Within PBEsol, B20 nickel monosilicide (uniaxial strain ∥ [111]: +2.4%, transverse dimensions constant) is found to have a min. optical phonon freq. at Γ (imag. as negative) of 109.3 cm⁻¹.

Within r2SCAN, GaAl3N4 (C2/m) ((001)-plane biaxial strain: -1%) is found to have a unit cell dimension a of 9.484 Å, a lattice constant b of 2.859 Å, a unit-cell parameter c of 5.027 Å, a volumetric mass density of 5.106 g/cm³, a mean nearest-neighbour distance of 2.011 Å and a shortest Ga–X distance (X in the first shell) of 2.057 Å.

MgZnSe2 (P3m1) was studied in HSE06, where its calculated E_g equals 2.77 eV.

AgAuIn2 (Amm2) was studied in rev-vdW-DF2, where its D(E) averaged from about 0.2 eV below to about 0.2 eV above E_F equals 0.308 states/eV per atom.

Within r2SCAN, Mg4ZnO5 (I4/mmm) is found to have a unit cell dimension a of 2.980 Å, a unit-cell parameter c of 21.06 Å, a volumetric mass density of 4.309 g/cm³, a mean nearest-neighbour distance of 2.096 Å, a shortest Zn–X distance (X in the first shell) of 2.107 Å and a maximum first-shell bond length around zinc of 2.136 Å.

Be2Mg2STe3 (Pmm2) was studied in HISS, where its min. optical phonon freq. at Γ (imag. as negative) equals 42.66 cm⁻¹.

Within HSE06, Li2TiN2 (P-3m1) (+1.2% strain applied along the [1-100] axis) is found to have a calculated lowest direct bandgap of 2.511 eV.

elemental silver (Fm-3m) was studied in r2SCAN, where its volume per atom equals 17.3 Å3/atom. Experiment gives it a volume of 17.06 Å³/atom (diffraction).

GeSiO4 (P2/c) was studied in HSE06, where its calculated E_g equals 5.44 eV.

Zn2CdHgS3Se (Pm) (ε_biax = +2.4% in the (001) plane, all other strains zero) was studied in r2SCAN, where its total energy per atom referenced to zero strain equals 11.63 meV per atom and its direction-averaged in-plane stress σ_ip (positive for tension) equals 3.175 GPa.

Na2ZnGeS3Te (Cm) was studied in SevenNet-0 (machine-learned potential), where its E_f equals -0.72 eV/atom.

AuPd3 (I4/mmm) (on the lattice of AuCu3) was studied in PBEsol, where its resistivity ρ at 300 K equals 5.0 μΩ cm.

Within HSE12, GaAlS2Se (Cm) is found to have an electron effective mass of 0.26 m_e.

Within r2SCAN, Sc2HfTaO (P4/mmm) is found to have an E_f of -1.14 eV/atom.

CaCu2SiS4 (I-42m) was studied in PBEsol, where its min. optical phonon freq. at Γ (imag. as negative) equals 55.84 cm⁻¹.

NbCo2Zn (Fm-3m) ((001)-plane biaxial strain: -1.2%) was studied in PBEsol (remark: without LO-TO splitting), where its maximum zone-center phonon frequency (no LO-TO splitting) equals 240 cm⁻¹.

Within PBEsol, YbPdAu4 (F-43m) (remark: without LO-TO splitting) is found to have a maximum zone-center phonon frequency (no LO-TO splitting) of 243 cm⁻¹.

Within PET-OMat-S (machine-learned potential), AlInGaBAs4 (Pm) (external pressure of 3 GPa) is found to have a min. optical phonon freq. at Γ (imag. as negative) of 51.49 cm⁻¹.

Within HSE06, Sr2CuAg (P4/mmm) is found to have a bulk modulus B of 25 GPa.

Within r2SCAN, Li2NaInCl6 (R3) (remark: doubtful) is found to have a harmonic average of the effective mass of holes over crystal directions of 2.658 m_e.

Within r2SCAN+rVV10, PtAsO2F6 (Cmmm) is found to have an E_f of -1.18 eV/atom.

Within PBEsol, thortveitite (scandium disilicate) ((100)-plane biaxial strain: +3%) (remark: doubtful: two programs disagree under PBEsol) is found to have a total energy per atom referenced to zero strain of 15.47 meV per atom.

Within SevenNet-0 (machine-learned potential), TiMoRu3Co3 (P-4m2) is found to have a VRH shear modulus G of 34.54 GPa, a Hill Young's modulus E_H of 98.54 GPa, a single-crystal elastic constant C11 of 244.2 GPa, a single-crystal elastic constant C12 of 214.1 GPa, a single-crystal elastic constant C13 of 211.3 GPa and a single-crystal elastic constant C33 of 244.1 GPa.

Within PBEsol, TiSi4C5 (I-4) is found to have a single-crystal elastic constant C33 of 321.6 GPa, a single-crystal elastic constant C44 of 149.8 GPa, a Poisson's ratio from the Hill-averaged bulk and shear moduli of 0.264, a speed of sound (longitudinal, polycrystalline) of 10.38 km s⁻¹, a transverse sound velocity v_t of the polycrystalline aggregate of 5.881 km s⁻¹ and a Debye temperature derived from elastic moduli of 879.8 K.

MnCr2Se4 (P-1) ((001)-plane biaxial strain: -3%) was studied in HISS (remark: doubtful), where its volume per atom equals 19.9 Å3/atom.

Mg4Cu4AsP3 (I4mm) was studied in rMS-RPBEl (remark: doubtful: the gap is so narrow that the bands may be inverted), where its electron effective mass equals 0.48 m_e.

SrCaBiSbO6 (R3) was studied in vdW-DF3-opt2, where its electron effective mass equals 0.56 m_e.

Within r2SCAN, Ta3PtN (Pmmm) (lattice fixed to that of V3PtN) is found to have a mean nearest-neighbour distance of 2.135 Å and an average distance from the Ta site to its 2 nearest neighbors of 1.993 Å.

Cd2Mg2STe3 (Pmm2) was studied in PBEsol (remark: without LO-TO splitting), where its maximum zone-center phonon frequency (no LO-TO splitting) equals 307 cm⁻¹.

body-centered cubic sulphur hexafluoride (external pressure of 4 GPa) was studied in rVV10 (remark: without LO-TO splitting), where its maximum zone-center phonon frequency (no LO-TO splitting) equals 817 cm⁻¹.

Within HSE06+D3, ScClBr2 (C2/m) is found to have a calculated E_g of 4.36 eV.

BePb2SSe2 (P-3m1) was studied in r2SCAN, where its volume per atom equals 23.3 Å3/atom.